Task: estimate the r2SCAN+rVV10 result for chromium oxyhydroxide (Pca21).
Answer: atomic volume 7.8 Å^3/atom
Measurements on CrO(OH) (Pmn21) find a volume of 7.82 Å³/atom (diffraction).

Q: What does r2SCAN+rVV10 give for barium titanium sulfide (C2221)?
A: The atomic volume is 22.8 Å^3/atom.
Measurements on BaTiS3 (P63/mmc) find a volume of 22.92 Å³/atom (diffraction).

Task: estimate the DFT (PBEsol) result for Ti2Nb2Cu3 (P6/mmm).
Answer: atomic volume 14.6 Å^3/atom

Task: estimate the r2SCAN meta-GGA result for antiperovskite Fe3PdN.
Answer: atomic volume 11.4 Å^3/atom

Q: What does DFT (PBE) give for Pr2SnS5 (Pbam)?
A: The atomic volume is 22.6 Å^3/atom.
Experiment gives it a volume of 21.63 Å³/atom (293 K, diffraction).

Task: estimate the DFT (PBE) result for ZrCuSi2 (P4/nmm).
Answer: atomic volume 15.6 Å^3/atom

Q: What does r2SCAN meta-GGA give for MnCN2 (Pnnm)?
A: The atomic volume is 10.9 Å^3/atom.

Q: What does r2SCAN meta-GGA give for RbNi2N (Fd-3m)?
A: The atomic volume is 18.2 Å^3/atom.

Task: estimate the r2SCAN meta-GGA result for InAlN2 (Cm).
Answer: atomic volume 12.7 Å^3/atom

Q: What does r2SCAN meta-GGA give for Ni2RhAl3 (P4/mmm)?
A: The atomic volume is 12.3 Å^3/atom.

Task: estimate the r2SCAN meta-GGA result for EuAlF5 (C2/c).
Answer: atomic volume 14.7 Å^3/atom

Task: estimate the HSE06 hybrid DFT result for Lu2HgF8 (Cm).
Answer: atomic volume 12.8 Å^3/atom

Q: What does r2SCAN+U give for NdAc3Fe4O12 (P42/mmc)?
A: The atomic volume is 12.5 Å^3/atom.

Q: What does DFT (PBE) give for Y3Sc2Si3 (P63/mcm)?
A: The atomic volume is 22.5 Å^3/atom.

Task: estimate the r2SCAN+rVV10 result for CaZn2Bi2 (P-3m1).
Answer: atomic volume 26.9 Å^3/atom

Q: What does r2SCAN meta-GGA give for TlCuFeSe2 (I-4m2)?
A: The atomic volume is 22.2 Å^3/atom.

Task: estimate the r2SCAN meta-GGA result for K2LiFe3Se4 (P2).
Answer: atomic volume 22.4 Å^3/atom

Q: What does DFT (PBE) give for Cs2KVF6 (Fm-3m)?
A: The atomic volume is 19.5 Å^3/atom.
As measured, Cs2KVF6 (Fm-3m) has a volume of 18.51 Å³/atom (diffraction).

Task: estimate the r2SCAN meta-GGA result for Na3FeO2 (C2/m).
Answer: atomic volume 18.9 Å^3/atom

Q: What does r2SCAN meta-GGA give for Th2AsH3 (P-3m1)?
A: The atomic volume is 15.8 Å^3/atom.

Task: estimate the r2SCAN meta-GGA result for RbPd4As2 (R-3m).
Answer: atomic volume 21.6 Å^3/atom

Q: What does rev-vdW-DF2 give for Na2LaBiS4 (I-4m2)?
A: The atomic volume is 24.1 Å^3/atom.

Task: estimate the r2SCAN meta-GGA result for CaYAlO4 (P4/nmm).
Answer: atomic volume 11.3 Å^3/atom

Q: What does DFT (PBE) give for sodium hexafluorozirconate (P-31m)?
A: The atomic volume is 14.7 Å^3/atom.
In the lab, Na2ZrF6 (P21/c) shows a volume of 13.34 Å³/atom (diffraction).